Simulation summary

DFT-r2SCAN gives Mg substituting for Si in Ta2Si (space group I4/mcm) (25% Mg) an electronic DOS in a window of about ±0.4 eV centered on the Fermi energy of 0.573 states/eV per atom. DFT-PBEsol predicts that a neutral vacant Zn site (site 4 of 7) in CaPdZn11 (space group P-1) (cell size N_atoms = 26) has an electronic DOS in a window of about ±0.4 eV centered on the Fermi energy of 0.344 states/eV per atom. DFT-HSE06 gives an I dopant on a Se site (5-fold site) in CaY2Se4 (space group P2/m) (1 in every 16 substituted) (remark: doubtful: it includes the strain energy of another functional's geometry) a ΔE_sub of 1.71 eV. DFT-r2SCAN gives a neutral Mg-on-Pd antisite (site 2 of 5) in MgTiPd14 (space group P4/mmm) (32-atom cell) an average nearest-neighbor outward relaxation at the defect site of -0.003 Å and a largest displacement of a host atom of 0.013 Å. DFT-HSE06 gives the (001) face of AlP (aluminum phosphide) (space group P42/mnm) (7.8-Å-thick slab) an E_vac − E_CBM of 3.48 eV. DFT-HSE06 predicts that Sc6Au5Ga (space group Cmmm) has an electronic DOS in a window of about ±0.4 eV centered on the Fermi energy of 0.442 states/eV per atom. DFT (LDA) gives the (110) surface of Nb2W3Mo6 (space group C2/m) (8.8 Å film) an electronic DOS in a window of about ±0.2 eV centered on the Fermi energy of 0.871 states/eV per atom. DFT-r2SCAN gives a (100) thin film of Zr2Sn (thickness ≈ 8 Å, Pb substituted for the outermost Sn) an electronic DOS in a window of about ±0.2 eV centered on the Fermi energy of 1.251 states/eV per atom. DFT (LDA) gives a Mn dopant on a Si site (site 2 of 2) in 4H-silicon carbide (1 in every 16 substituted) a computed widest DOS gap near the Fermi level EF of 0.549 eV and a computed HOMO-LUMO energy gap ΔEHL of 0.000 eV. Experiment gives undoped SiC (4H polytype, P63mc) a band gap of 3.26 eV. DFT-HSE06 gives a neutral vacant Si site (site 1 of 3) in Ca2TaPt3Si4 (space group P-4m2) (cell size N_atoms = 40) an electronic DOS in a window of about ±0.4 eV centered on the Fermi energy of 0.327 states/eV per atom. DFT-r2SCAN predicts that a neutral Ni vacancy in Sr2NiTaO6 (space group I4/m) (40-atom cell) has an average nearest-neighbor outward relaxation at the defect site of 0.119 Å and a largest displacement of a host atom of 0.203 Å. r2SCAN+SOC predicts that the (11-20) La2Pd2SiAs surface (space group P-6m2) (4.3-Å-thick slab) has a vacuum work function of 3.63 eV. HSE03 gives the (100) surface of MgIrGe (space group P4/nmm) (12.2 Å film) an electronic DOS in a window of about ±0.2 eV centered on the Fermi energy of 0.389 states/eV per atom. DFT-r2SCAN predicts that the (101) surface of Ir2PdGa3 (space group P4/mmm) (5.6 Å film) has an average nearest-neighbour interatomic distance of 2.462 Å, a vertical distance between the film's topmost and bottommost nuclei of 4.398 Å and a minimum interatomic distance of 2.446 Å. vdW-DF3-opt1 gives a (100) thin film of Rh2InSn (approximately 9 Å thick, {110} in cubic notation, with gallium replacing the outermost indium) a vacuum work function of 4.83 eV. DFT-PBEsol predicts that a neutral vacant Si site (site 2 of 2) in Sn5Ge5Si2 (space group Cm) (cell size N_atoms = 36) (remark: doubtful: it relaxed to a cell whose proportions differ from the given one's by over 8%) has an electronic DOS in a window of about ±0.4 eV centered on the Fermi energy of 0.220 states/eV per atom.